Simulation summary

compound & space group & system & expt. & method & result \\
\hline
B2 BeTi(221) surface & - & - & - & PBEsol & surface energy per unit area 2.84 J/m2 \\
CoWB & Pnma & - & volume 10.20 Å³/atom (diffraction) & the RPA on the volume (on r2SCAN's orbitals) & RPA equilibrium volume 10.19 Å³ per atom \\
BaAs$_{2}$P & C2 & - & - & r2SCAN+rVV10 & volume per atom 26.8 Å³ per atom \\
In$_{9}$Ni$_{2}$Rb(0001) surface & P6/mmm & without spin polarization & - & r2SCAN & surface energy per unit area 0.53 J/m2 \\
Ta$_{2}$ZrB$_{6}$(11$\bar{2}$1) surface & P6/mmm & - & - & r2SCAN & workfunction 4.30 eV \\
Al$_{2}$GaFe$_{3}$ & Pmmm & - & - & r2SCAN & modulus of rigidity (G) 83 GPa; elastic modulus 208 GPa \\
In$_{3}$AsTe$_{3}$ & Cm & - & - & G0W0@r2SCAN (with r2SCAN's spin-orbit coupling added) & calculated G0W0+SOC direct band gap 0.41 eV; calculated difference between the direct and fundamental band gaps (G0W0+SOC) 0.00 eV \\
Co$_{2}$TaB & P2$_{1}$/c & - & - & PBEsol+DMFT at 600 K with a fixed double counting & magnetic-ion character at the poorer band edge in DMFT, set to 0 if gapless or if a wide band determines the gap 0.00 % \\
Mn2CoB2 & P4/mbm & double counting: fixed, bands: r2scan, kelvin: 600 & - & r2SCAN+DMFT at 600 K with a fixed double counting, paramagnetic & gap in the paramagnetic DMFT spectral function 0.0 eV; DMFT local moment m$_{loc}$ on long timescales 0.99 μ_B; largest equal-time local moment ⟨m_z²⟩^(1/2) from dynamical mean-field theory (DMFT) 2.17 μ_B \\
Ni$_{2}$CdTeO$_{6}$ & R3 & - & - & r2SCAN+U & calculated band gap 1.90 eV \\
wurtzite BP & P6$_{3}$mc & - & - & the RPA on a second structure type (on r2SCAN's orbitals) & random phase approximation (RPA) energy difference, rocksalt (RS) minus this structure 1216 meV/atom \\
BiCoTi & F$\bar{4}$3m & - & - & the relaxation of a second structure type (r2SCAN) & calculated Kohn–Sham gap of the PbFCl-type polymorph relative to the original structure -1.01 eV; ΔV/V$_{0}$ (original phase → PbFCl-type) 3.7 % \\